Calculations on TaVN$_2$ (P3m1) with PET-OMat-S (machine-learned potential) yield an E$_{form}$ of -0.84 eV atom⁻¹.
With HSE06@PBE, we obtain for Ga$_5$AlN$_6$ (P31m) (+1.5% (0001) biaxial strain) a calculated bandgap energy of 3.37 eV.
With PET-OMAD-S (machine-learned potential), we obtain for CdSnSbBi (R3m) an incompressibility of 37 GPa.
Calculations on ZrVS2Se2 (Pm) (+1% uniaxial strain along [001]) with PBE+D3(BJ) yield a calculated bandgap energy of 0.00 eV.
Calculations on La$_3$Pb (Pm$\bar{3}$m) with MACE-MPA-0 (machine-learned potential) yield a V/N of 32.7 Å^3/atom.
With WC, we obtain for a free-standing 2D crystal of SnI$_2$ a hole effective mass (harmonic mean over directions) of 1.012 m_0.
Calculations on GaAl$_3$O$_6$ (R3) (-3% strain along the [0001] axis, no transverse cell relaxation) with AM05 (remark: doubtful: it includes the strain energy of another functional's geometry) yield a strain energy of 2.135 meV atom⁻¹.
With PBE, we obtain for BeZn$_2$O$_3$ (Imm2) a lattice parameter a of 3.030 angstrom, a unit-cell edge length b of 9.225 angstrom, a c lattice constant of 4.431 angstrom, a crystal density of 5.036 g/cm3 and a mean nearest-neighbor separation of 1.778 angstrom.
With PBEsol, we obtain for LaTaO$_4$ (P$\bar{4}$m2) a calculated bandgap energy of 1.99 eV.
With PBEsol, we obtain for TiSiC$_2$ (P3m1) an E$_{form}$ of -0.12 eV atom⁻¹.
Calculations on Hf2WTi2C5 (R3m) (+0.75% uniaxial strain along [1-100]) with MACE-MPA-0 (machine-learned potential) yield a strain energy of 0.814 meV atom⁻¹ and a tension-positive uniaxial stress of 3.099 GPa.
Calculations on BiNiPbO$_5$ (C2/m) with r2SCAN yield a net magnetic moment μ of 0.26 μ_B/atom.
With PET-MAD-S 1.6 (machine-learned potential), we obtain for YScInN$_3$ (P3m1) a V/N of 12.8 Å^3/atom.
Calculations on Sn$_2$TaGeO$_8$ (Pmm2) with SevenNet-l3i5 (machine-learned potential) yield a V/N of 11.7 Å^3/atom.
Calculations on Hf2SnSiO8 (I-4m2) with LDA (remark: doubtful: it includes the strain energy of another functional's geometry) yield an E$_{form}$ of -3.08 eV atom⁻¹.
Calculations on AgBr (Cmcm) with r2SCAN yield a crystal density of 6.716 g/cm3, a mean nearest-neighbor separation of 2.856 angstrom, a lattice parameter a of 3.891 angstrom, a unit-cell edge length b of 11.70 angstrom, a c lattice constant of 4.079 angstrom and an average distance from the Ag site to its 7 nearest neighbors of 2.949 angstrom. In the lab, AgBr (cubic, Fm-3m) shows a density of 6473 kg/m³ (293 K).
With optB88-vdW, we obtain for Pb$_8$SnSiGe$_2$ (I4/mmm) a calculated bandgap energy of 0.00 eV.
Calculations on MnCd$_2$S$_3$ (I$\bar{4}$m2) (in the unit cell of MnHg$_2$S$_3$) with r2SCAN+rVV10 yield a net magnetic moment μ of 0.00 μ_B/atom.
Calculations on SrTl (Pm$\bar{3}$m) with PBEsol yield an E$_{form}$ of -0.48 eV atom⁻¹.
With PET-MAD-S 1.6 (machine-learned potential), we obtain for RuSi$_2$ (Fm$\bar{3}$m) (in the unit cell of NiSi$_2$) an elastic modulus C$_{11}$ of 349.2 GPa, an elastic modulus C$_{12}$ of 311.1 GPa and an elastic modulus C$_{44}$ of -11.95 GPa.
Calculations on CO$_2$ (C2/c) with SevenNet-0 (machine-learned potential) yield a V/N of 7.9 Å^3/atom. As measured, CO2 (Pa-3) has a volume of 14.82 Å³/atom (150 K, diffraction).
Calculations on Zr3Mo3C2N4 (P3m1) with PET-MAD-S 1.6 (machine-learned potential) yield a G$_H$ of 150.0 GPa, an E$_{VRH}$ of 377.5 GPa, an elastic modulus C$_{11}$ of 411.6 GPa, an elastic modulus C$_{12}$ of 133.6 GPa, an elastic modulus C$_{13}$ of 186.7 GPa and an elastic modulus C$_{33}$ of 544.9 GPa.
Calculations on CrBr$_2$ (P$\bar{1}$) (-1% (001) biaxial strain) with PBE+D3(BJ) yield a highest spin magnetic moment among all atomic sites of 3.376 μB, a strain energy of 1.170 meV atom⁻¹ and an average in-plane normal stress (+ tensile, − compressive) of -0.595 GPa.
Calculations on Sr$_2$TiSnO$_6$ (P4/m) with PBE yield a calculated direct band gap of 2.958 eV.
With r2SCAN, we obtain for HfV$_2$TiSi$_8$ (Cm) (+1% (001) biaxial strain) a lattice parameter a of 13.70 angstrom, a unit-cell edge length b of 3.541 angstrom, a c lattice constant of 7.048 angstrom, a crystal density of 5.370 g/cm3, a mean nearest-neighbor separation of 2.478 angstrom and a distance from silicon to the closest atom in its first coordination shell of 2.369 angstrom.
With PBE, we obtain for NaAlAsI (Fmmm) a lattice parameter a of 6.912 angstrom, a unit-cell edge length b of 11.09 angstrom, a c lattice constant of 11.72 angstrom, a crystal density of 3.725 g/cm3, a mean nearest-neighbor separation of 2.771 angstrom and a distance from sodium to the closest atom in its first coordination shell of 3.388 angstrom.
Calculations on Hf$_2$CrN$_3$ (P$\bar{3}$m1) (+4.5% (0001) biaxial strain) with rSCAN yield a net magnetic moment μ of 0.28 μ_B/atom.
With rVV10, we obtain for FeCo (P-6m2) (on the lattice of FePd) a net magnetic moment μ of 2.19 μ_B/atom. Measurements on unstrained FeCo (CuZn type, Pm-3m) find a saturation moment per atom of 2.35 μB (0 K, ordered state).
Calculations on layered LiTiO$_2$ (R$\bar{3}$m) with PBEsol yield a crystal density of 4.069 g/cm3, a mean nearest-neighbor separation of 2.055 angstrom, a lattice parameter a of 2.878 angstrom, a c lattice constant of 14.81 angstrom and an average distance from the Ti site to its 6 nearest neighbors of 2.040 angstrom. In experiments on LiTiO2 (Fm-3m), the density is 3.8 g/cm³ (powder, cubic, disordered Li and Ti).
Calculations on hexagonal Ag$_2$O (P$\bar{3}$m1) with PBEsol yield a lowest optical-branch frequency at the BZ center (negative for an imaginary mode) of 129.2 cm^-1.
Calculations on W2SSe3 (P3m1) (-1.2% biaxial strain in the (0001) plane) with GFN1-xTB (tight binding) (remark: doubtful: it relaxed to a cell whose proportions differ from the given one's by over 8%) yield a m$_e$* of 0.54 m_0.
Calculations on NaLiTa2O6 (Cmmm) with SevenNet-0 (machine-learned potential) yield an E$_{form}$ of -2.67 eV atom⁻¹.